First-principles data

defect chalcopyrite CdAl2Te4, (001) plane strained biaxially by +3%
functional: LDA
calculated E_gap: 1.57 eV

KBiHf2O6 (I-42m, No. 121)
functional: PBEsol
calculated E_gap: 2.38 eV

Cu2AgF4 (Cmmm, No. 65)
functional: PBEsol
calculated E_gap: 0.00 eV

TiSiC2 (R3m, No. 160), (0001) plane strained biaxially by -1.5%
functional: PBEsol
calculated E_gap: 1.19 eV

wurtzite CdSe (P6_3mc, No. 186)
functional: HSE06@PBE
calculated E_gap: 1.47 eV
experiment: band gap 1.7 eV (300 K)

SnGe2O6 (C222, No. 21), fixed SnSi2O6 cell
functional: LDA
calculated E_gap: 2.74 eV

LaScAl2O6 (Imm2, No. 44), under uniaxial strain of +1% in the [001] direction
functional: r2SCAN
calculated E_gap: 4.12 eV

Pt2Bi3Sb (P21)
functional: revTPSS
calculated E_gap: 0.00 eV

α-LiAlO2, uniaxially strained by +2.4% along [1-100], zero transverse strain
functional: GW (G0W0 from PBE)
calculated E_gap: 8.44 eV

ScInSe2Te, sheet
functional: HSE06
calculated E_gap: 0.90 eV

MgZnSe2 (P63mc)
functional: HSE06@PBE
calculated E_gap: 2.79 eV

Pt3Zn3As2 (Pmm2, No. 25), fixed Pt3Zn3Sb2 cell
functional: PBEsol
calculated E_gap: 0.00 eV

HfTaNi6 (P-6m2), +2% biaxial strain in the (11-20) plane, other dimensions held
functional: PBEsol
calculated E_gap: 0.00 eV

GaAlN2 (P3m1, No. 156), ordered P3m1 structure with 33% unlike-atom pairs
functional: PBE
calculated E_gap: 2.56 eV

W4SSe7 (P3m1, No. 156)
functional: r2SCAN+D3(BJ)
calculated E_gap: 0.90 eV

Rh2O3(II)-type Al2O3
functional: HSE06+D3(BJ)-ATM
calculated E_gap: 7.41 eV
experiment: Al2O3 (phase not stated): band gap 8.7 eV (approximate value)

Hf2CN (R-3m, No. 166), (11-20) plane strained biaxially by +3%
functional: LDA
calculated E_gap: 0.00 eV

zinc-blende AlSb
functional: GW (G0W0 from PBE)
calculated E_gap: 1.68 eV
experiment: band gap 1.58 eV (zincblende, 300 K)

rock-salt SrSe
functional: GW (G0W0 from LDA)
calculated E_gap: 3.27 eV
experiment: band gap 3.81 eV (NaCl type, single crystal, 2 K, indirect, X conduction band to Γ valence band)

TaZr2CN2 (P3m1, No. 156), under 6 GPa pressure
functional: PBE
calculated E_gap: 0.00 eV

Bi3ZnN (Pm-3m, No. 221)
functional: WC
calculated E_gap: 0.00 eV

PbAl2HfO6 (Imm2)
functional: PBEsol
calculated E_gap: 3.02 eV

NbWSi4 (Cmmm, No. 65)
functional: r2SCAN+rVV10
calculated E_gap: 0.00 eV

SiSn (R-3m)
functional: HSE06@PBE
calculated E_gap: 0.77 eV

TiSiN2O (Cc, No. 9), +2.4% equibiaxial strain in (010), other strain components zero
functional: B3LYP
calculated E_gap: 3.88 eV

Mg3CdZn2O6 (P3m1, No. 156)
functional: PBEsol
calculated E_gap: 0.94 eV

PbSrF4 (R-3m, No. 166), fixed BaSrF4 cell
functional: PW91
calculated E_gap: 4.64 eV

anatase HfO2 (I4_1/amd, No. 141), (001) plane strained biaxially by +1%
functional: vdW-DF
calculated E_gap: 4.25 eV
experiment: unstrained HfO2 (monoclinic, P21/c): band gap 5.8 eV

Y2CoZn4Pb4 (Pmm2, No. 25)
functional: PBEsol
calculated E_gap: 0.00 eV

cubic BN, under 1.5 GPa pressure
functional: PBE0@PBE
calculated E_gap: 6.49 eV
experiment: BN (cubic, F-43m) at ambient pressure: band gap 6.4 eV

CdCl2 (R-3m), on the lattice of CdBr2
functional: HSE03
calculated E_gap: 4.56 eV
experiment: unstrained CdCl2 (R-3m): band gap 6.4 eV (single crystal, near-normal-incidence reflectance)

cinnabar-type HgSe, fixed HgS cell
functional: HSE06
calculated E_gap: 1.10 eV
experiment: unstrained HgSe (F-43m): band gap 0.0 eV (zero-gap material)